According to GGA-PBEsol, rhombohedral BaRh₂Cu (space group R-3m) (remark: without LO-TO splitting) has a highest zone-center phonon of 239 cm-1.
At the GGA-PBEsol level, AlGa2PO7 (space group Cm) (remark: without LO-TO splitting) shows a highest zone-center phonon of 1137 cm-1.
At the GGA-PBEsol level, orthorhombic RuWO₅ (space group Amm2) (remark: without LO-TO splitting) shows a highest zone-center phonon of 902 cm-1.
At the r²SCAN level, hexagonal SrAgSi (space group P6₃/mmc) (remark: without LO-TO splitting) shows a highest zone-center phonon of 281 cm-1.
According to HSE, KAuSe2 (space group P4/mbm) (-3% biaxial strain in the (100) plane) (remark: without LO-TO splitting) has a highest zone-center phonon of 241 cm-1. In the lab, unstrained KAuSe2 (P4/mbm) shows a highest zone-centre phonon of 231 cm⁻¹ (far-infrared absorption).
At the r²SCAN level, In4NP3 (space group R3m) (+2% biaxial strain in the (0001) plane) (remark: without LO-TO splitting) shows a highest zone-center phonon of 502 cm-1.
At the PET-OMat-S (machine-learned potential) level, orthorhombic ScAlSi (space group Cmcm) (remark: without LO-TO splitting) shows a highest zone-center phonon of 375 cm-1.
According to HSE, cubic YZrIn₂ (space group Fm-3m) (remark: without LO-TO splitting) has a highest zone-center phonon of 161 cm-1.